DFT results

r2SCAN predicts that W₃SiN₅ (P-3, no. 147) has a mean atomic volume of 10.8 A^3/atom.
r2SCAN+rVV10 gives MgSc₂TaS₆ (C2/m, no. 12) a mean atomic volume of 20.2 A^3/atom.
r2SCAN predicts that TaOsC (P3m1, no. 156) has a mean atomic volume of 12.9 A^3/atom.
r2SCAN gives BiZr2O2 (I4/mmm) a mean atomic volume of 16.3 A^3/atom.
r2SCAN predicts that ZrSi₂N₄ (Cc, no. 9) has a mean atomic volume of 12.0 A^3/atom.
PBEsol predicts that full-Heusler Fe₂VGe has a mean atomic volume of 11.4 A^3/atom.
r2SCAN+rVV10 gives CrHfO5 (I212121) a mean atomic volume of 15.0 A^3/atom.
r2SCAN gives Ba₂Zn₃Se₅ (Pca2₁, no. 29) a mean atomic volume of 28.6 A^3/atom.
r2SCAN+rVV10 gives LiScZrON₂ (Imm2, no. 44) a mean atomic volume of 11.2 A^3/atom.
r2SCAN gives Hf₂IrCu (Fm-3m, no. 225) a mean atomic volume of 17.1 A^3/atom.
r2SCAN predicts that Sc₄O₅ (I4/m, no. 87) has a mean atomic volume of 11.6 A^3/atom.
r2SCAN gives Cu2Se3 (Fdd2) a mean atomic volume of 21.2 A^3/atom.
r2SCAN gives LaCu₂Au₄ (Pna2₁, no. 33) (spin polarisation off) a mean atomic volume of 18.4 A^3/atom.
r2SCAN+U predicts that BaLaMnF₇ (P-1, no. 2) has a mean atomic volume of 15.2 A^3/atom.
r2SCAN+rVV10 gives TcClF3 (P-1) a mean atomic volume of 16.3 A^3/atom.
r2SCAN gives Ti₃N₂ (C2/m, no. 12) (spin polarisation off) a mean atomic volume of 11.2 A^3/atom.
r2SCAN+U predicts that CoCrZrO₅ (P-1, no. 2) has a mean atomic volume of 10.5 A^3/atom.
r2SCAN predicts that wurtzite CdO (P6₃mc, no. 186) has a mean atomic volume of 16.2 A^3/atom. Measurements on CdO (Fm-3m) find a volume of 12.94 Å³/atom (diffraction).
r2SCAN predicts that YGe3N5 (Pna21) has a mean atomic volume of 12.5 A^3/atom.
r2SCAN predicts that ZnSc₂O₄ (Fd-3m, no. 227) has a mean atomic volume of 11.9 A^3/atom.
r2SCAN gives Cu₃SiO₃ (P1, no. 1) a mean atomic volume of 12.6 A^3/atom.
r2SCAN predicts that Tc₄Os₃Al (Pmma, no. 51) has a mean atomic volume of 14.1 A^3/atom.
r2SCAN+rVV10 gives CoIr₂S₅ (Pmn2₁, no. 31) a mean atomic volume of 16.7 A^3/atom.
r2SCAN+rVV10 predicts that Y2IrSe5 (R-3m) has a mean atomic volume of 25.4 A^3/atom.
r2SCAN+U predicts that TlCu3O6 (Cmmm) has a mean atomic volume of 10.8 A^3/atom.
r2SCAN+U gives AgNiFe₉F₃₀ (P-1, no. 2) a mean atomic volume of 13.6 A^3/atom.
r2SCAN gives SrV₃NSe₄ (Amm2, no. 38) a mean atomic volume of 21.4 A^3/atom.
r2SCAN predicts that BaSn2O5 (Immm) has a mean atomic volume of 13.6 A^3/atom.
r2SCAN predicts that TaV2In (F-43m) has a mean atomic volume of 16.9 A^3/atom.
r2SCAN predicts that Ti₃Si (Cmcm, no. 63) has a mean atomic volume of 16.2 A^3/atom.
r2SCAN predicts that TiTa₂N₃ (R-3m, no. 166) has a mean atomic volume of 10.2 A^3/atom.
r2SCAN+rVV10 gives ZnB₄Sb₃ (P1, no. 1) a mean atomic volume of 18.0 A^3/atom.